Computed values

* MoRe2O9 (#123): MACE-MPA-0 (machine-learned potential) mean atomic volume 13.8 A^3/atom
* Fe4AsP (P4mm): DFT-PBEsol mean atomic volume 11.5 A^3/atom
* HgZnSSe (#156): Stillinger-Weber (force field) mean atomic volume 24.0 A^3/atom
* InGa3Al2As6 (#156), (11-20) biaxial strain, ε = -0.5%: DFT-r2SCAN mean atomic volume 23.5 A^3/atom
* Nb2W2CN (#99): DFT-PBEsol mean atomic volume 12.5 A^3/atom
* chalcopyrite ZnGeAs2: PBE+D3(BJ) mean atomic volume 22.6 A^3/atom [experiment: volume = 22.40 Å³/atom (diffraction)]
* Eu2Sc2CAs2 (#187): SevenNet-l3i5 (machine-learned potential) mean atomic volume 23.8 A^3/atom
* InGa6Sb7 (#44): DFT-PBEsol mean atomic volume 29.4 A^3/atom
* TiW2Ta2 (#8), uniaxial [001] strain of -3.6%: PET-OMat-S (machine-learned potential) mean atomic volume 16.9 A^3/atom
* Mg5CuO6 (#65), at 5 GPa: DFT-r2SCAN mean atomic volume 9.0 A^3/atom
* Ge9Si (#160): GFN1-xTB (tight binding) mean atomic volume 24.1 A^3/atom
* FeCo2C (#62): DFT-PBE mean atomic volume 9.3 A^3/atom